Task: estimate the GGA-PBE result for gamma-copper(I) iodide.
Answer: lattice parameter a 6.075 Å
Experimentally, it has a = 6.051 Å (marshite, sphalerite type, 299 K, X-ray diffraction).

Q: What does PET-OMATPES (a learned potential that was trained on r²SCAN), at its own relaxed structure and not DFT's give for wurtzite magnesium telluride?
A: The volume is 33.8 Å^3/atom.
Experimentally, it has a volume of 33.00 Å³/atom (diffraction).

Q: What does rVV10 give for Mn5Si3O12 garnet?
A: The K0 is 141 GPa.
Experiment gives Mn5Si3O12 (Ia-3d) a bulk modulus of 151.6 GPa (garnet, single crystal, K0' = 6.4, high-pressure X-ray diffraction).

Q: What does revPBE+D3 give for anatase titanium dioxide?
A: The volume is 11.4 Å^3/atom.
In experiments on it, the volume is 11.36 Å³/atom (diffraction).

Task: estimate the B3LYP result for ErAu2 in I4/mmm.
Answer: volume 21.5 Å^3/atom
When ErAu2 (I4/mmm) is measured, the volume is 19.94 Å³/atom (diffraction).

Q: What does DFT-LDA give for CsBa2SnS4Cl in P21/c?
A: The lattice parameter a is 9.818 Å, the lattice parameter b is 8.661 Å, the unit-cell edge length c is 12.196 Å and the ∠(a, c) is 90.75 deg.

Task: estimate the PBE+D3 result for chalcocyanite (copper sulfate).
Answer: lattice parameter a 8.429 Å, lattice parameter b 6.710 Å and unit-cell edge length c 4.939 Å
Experimentally, it has a = 8.409, b = 6.709, c = 4.833 Å (diffraction, on the paper's own axes).

Q: What does r2SCAN meta-GGA give for LiGaO2 in Pna21?
A: The formation energy is -2.22 eV atom⁻¹.

Q: What does HSE06 hybrid DFT give for EuZnGeS4 in Fddd?
A: The spin moment per Eu atom is 6.94 μ_B.

Task: estimate the PBE+D3 result for CoPt3 in Pm-3m.
Answer: volume 14.2 Å^3/atom
When it is measured, the volume is 14.06 Å³/atom (diffraction).

Task: estimate the OFR2 result for sellaite (magnesium fluoride).
Answer: formation energy -3.51 eV atom⁻¹
In the lab, it shows a formation enthalpy of -1113 kJ/mol (298 K).

Task: estimate the revTPSS result for Re4Si7 in Cm.
Answer: lattice parameter a 23.010 Å, lattice parameter b 3.119 Å, unit-cell edge length c 8.286 Å and ∠(a, c) 92.51 deg